First-principles data

[PET-MAD-S 1.6 (machine-learned potential)] Pb4SSeTe2 (Pmm2): ΔEf = -0.58 eV/atom
[hybrid DFT (HSE06)] ordered Mg0.5Zn0.5O (P-4m2), external pressure of 15 GPa: computed minimum direct band gap = 4.032 eV; vs observed: Mg0.5Zn0.5O (alloy, P63mc): band gap 4.5 eV (film)
[DFT-PBEsol] ordered ZnS0.8Te0.2 (I-4m2) (remark: without LO-TO splitting): highest phonon wavenumber at q = 0 (without LO–TO splitting) = 318 cm^-1
[DFT (r2SCAN)] TiTaMoRu (P4mm): lattice parameter along the a axis = 3.144 Å, lattice parameter c = 6.333 Å, density = 11.30 g/cm^3, mean NN distance = 2.721 Å